Y2RuF2 (space group I4/mmm), (100) surface, 7.0 Å film; r²SCAN (remark: doubtful); electron work function 3.3 eV
VSe$_{2}$ (space group P6$_{3}$/mmc), two-dimensional crystal, 1-layer slab; r2SCAN+D3(BJ); electron work function 5.3 eV; vs measured: VSe2 (P-3m1): work function = 5 eV (film, 1 layer, 300 K, synchrotron photoemission)
ScZrTe (space group P4/nmm), (001) surface, 7.9 Å film; HSE06; electron work function 2.7 eV
SrNi4Ga2 (space group I4/mcm), (101) surface, 13.1 Å film; r²SCAN; electron work function 3.4 eV